Crystal; Space group; System; observed; Functional; Mean atomic volume [A^3/atom]
NaCl-type cadmium telluride; -; -; CdTe (F-43m): volume = 34.01 Å³/atom (diffraction); PBEsol; 27.1
SbNbAs2I2; Imm2, orthorhombic; -; -; PET-OMAD-S (machine-learned potential); 30.0
Na6Ni2O5; P42/mnm, tetragonal; -; -; PBE+U; 15.2
magnesium germanium nitride; R3m, rhombohedral; -0.8% equibiaxial strain in (0001); -; MACE-MPA-0+D3(BJ) (machine-learned potential); 12.0